Calculated properties

| compound | space group | method | result | expt. |
|---|---|---|---|---|
| Ge2 Sb1 Ti6 | P6̄2m | r2SCAN | density of states at the Fermi level 0.45 per eV per atom | - |
| Co1 La2 N1 Pd1 | P4/mmm | r2SCAN | ε″ (interband, 3 eV) 9.6; ε″ (interband, 5 eV) 7.7 | - |
| YbTaO4 | C2/c | r2SCAN | average volume per atom 11.9 Å³ per atom | volume = 11.89 Å³/atom (diffraction) |
| As3 S2 Sn1 Y6 | C2/m | r2SCAN | number of electrons in occupied 4d states per Y atom 2.0; number of electrons in occupied 5s states per Sn atom 1.3; DOS-weighted average of E − EF over occupied Sn 5s states -7.41 eV; number of electrons in occupied 5p states per Sn atom 3.2; DOS-weighted average of E − EF over occupied Sn 5p states -1.65 eV; number of electrons in occupied 4s states per As atom 1.5 | - |
| F2 Mo1 O2 | Cmcm | r2SCAN+rVV10 | electron effective mass along a 0.66 mₑ; electron effective mass along [010] 0.67 mₑ | - |
| PrPdIn2 | I4mm | r2SCAN | number of electrons in occupied 5p states per In atom 2.0; DOS-weighted average of E − EF over occupied In 5p states -2.47 eV | - |
| Ba₂(H₂PO₃)₂(C₂O₄) | C2/c | r2SCAN+rVV10 | first-order pressure coefficient of the electronic gap -14.5 meV/GPa; calculated V(dE_g/dV) 0.75 eV; calculated derivative of the smallest direct gap with respect to ln V 0.50 eV; incompressibility K 51.5 GPa | - |
| Cu1 Pt1 Sb4 | P2₁/c | r2SCAN | real part of the dielectric constant at a wavelength of 633 nm -1.0; imaginary part of the relative permittivity at 633 nm 31 | - |
| Hf1 Mn2 Nb1 | P4/mmm | r2SCAN | main component Vzz of the EFG tensor at Hf 1.85 ×10²¹ V/m²; Hf-site field-gradient asymmetry parameter 0.00; magnitude of the Hf quadrupole coupling constant 151 MHz; highest-frequency Hf NQR line 32.3 MHz; main component Vzz of the EFG tensor at Nb -1.81 ×10²¹ V/m²; Nb-site field-gradient asymmetry parameter 0.00 | - |
| C₁₆H₂₃NO₈ | P1 | r2SCAN+rVV10 | me* 20.00 mₑ | - |
| Al5 La1 Ni1 Pt1 | Imm2 | r2SCAN | σ_abs/V for a small spherical nanoparticle in water at λ = 400–700 nm 14 μm²/μm³; σ_abs/V for a small spherical nanoparticle in water at λ = 700–1350 nm 5.9 μm²/μm³ | - |
| C2 Pt1 U2 | I4/mmm | r2SCAN | DOS-weighted average of E − EF over occupied C 2p states -2.99 eV | - |
| La14 Sr1 Y1 | P4/mmm | r2SCAN | modulus of rigidity (G) 14.9 GPa; elastic modulus 36.5 GPa; Poisson coefficient 0.23; density ρ 5.65 g/cm³; incompressibility K 22.5 GPa; universal anisotropy 1.5 | - |
| Ba1 Ga1 Ge2 Pd1 | I4̄m2 | r2SCAN | main component Vzz of the EFG tensor at Ba 0.45 ×10²¹ V/m²; Ba-site field-gradient asymmetry parameter 0.00; magnitude of the Ba quadrupole coupling constant 2.55 MHz; highest-frequency Ba NQR line 1.27 MHz; main component Vzz of the EFG tensor at Pd -2.77 ×10²¹ V/m²; Pd-site field-gradient asymmetry parameter 0.00 | - |
| As4 Hf1 Ni4 Ti2 | Pm | r2SCAN | density of states at the Fermi level 0.23 per eV per atom | - |
| Ca1 F9 Rb3 V2 | P3̄m1 | r2SCAN+U | mh (∥ ab) 26 mₑ | - |
| Ir1 Li2 Na3 O6 | C2/m | HSE06 | calculated Eg (direct) 0.58 eV | - |
| Ni5Ga3 | Pbam | r2SCAN | plasma energy 3.23 eV; square root of the mean-square Fermi velocity 2.87 ×10⁵ m/s; product of electrical resistivity ρ and carrier mean free path λ 15.5 ×10⁻¹⁶ Ω m²; plasma frequency along the direction where it is lowest 3.07 eV; largest intraband plasma frequency 3.35 eV; resistivity–mean free path product along the best axis 14.8 ×10⁻¹⁶ Ω m² | - |
| As1 P3 Sc6 | P2₁/m | r2SCAN | calculated Eg 0.00 eV | - |
| Ba4 O12 Ru3 Y1 | Cm | r2SCAN | mean Ba Bader volume 22.9 Å³; mean Y Bader volume 11.7 Å³; mean Ru Bader volume 10.0 Å³; mean O Bader volume 13.1 Å³ | - |
| Cl2 Hg2 O2 Sr1 | P2₁/c | r2SCAN | electron effective mass me* at 12° from a 0.42 mₑ; me* at 12° from the ab-plane normal 0.46 mₑ; electron effective mass along [010] 0.53 mₑ | - |
| Cl1 O4 Th1 V1 | C2/m | r2SCAN | number of electrons in occupied 2p states per O atom 4.7; O 2p-band center vs. VBM (occupied states) -2.42 eV; number of electrons in occupied 3p states per Cl atom 5.4; Cl 3p-band center vs. VBM (occupied states) -0.97 eV | - |
| Bi2 Pb3 S6 | C2/m | r2SCAN+rVV10 | nearest-neighbour bond length d(Bi–S) 2.63 Å; nearest-neighbour bond length d(Pb–S) 2.76 Å | - |
| zircon-type SmVO₄ | - | r2SCAN | modulus of rigidity (G) 47.2 GPa; elastic modulus 127 GPa; Poisson coefficient 0.34; density ρ 5.23 g/cm³; incompressibility K 132 GPa; universal anisotropy 3.7 | bulk modulus = 129 GPa (powder, high-pressure X-ray diffraction in methanol-ethanol-water) |